Computed values

* Li2ClI (Amm2): DFT-LDA energy of formation -1.72 eV/atom
* Ba1 F1 H1 (F-43m): GGA-PBEsol density 4.373 g/cm³, mean distance to the nearest neighbour 2.687 Å, lattice constant a 6.206 Å, mean distance from the Ba site to its 8 nearest neighbours 2.687 Å
* Al4 Os1 Ru1 (C2/m): PW91 (remark: doubtful: the gap is so narrow that the bands may be crossed or inverted) calculated smallest direct gap 0.495 eV
* Tl2Ba2CuO6 (I4/mmm), +1.5% biaxial strain in the (100) plane: GGA-PBE lattice constant c 24.16 Å, density 7.574 g/cm³, mean distance to the nearest neighbour 2.144 Å, shortest distance from O to its first shell of neighbours 1.931 Å, longest distance from O to its first shell of neighbours 2.073 Å, strain normal to the (100) plane -1.073 %; vs experimental value: unstrained Tl2Ba2CuO6 (I4/mmm): a = 3.87, c = 23.24 Å (single crystal, single-crystal X-ray diffraction), density = 8.06 g/cm³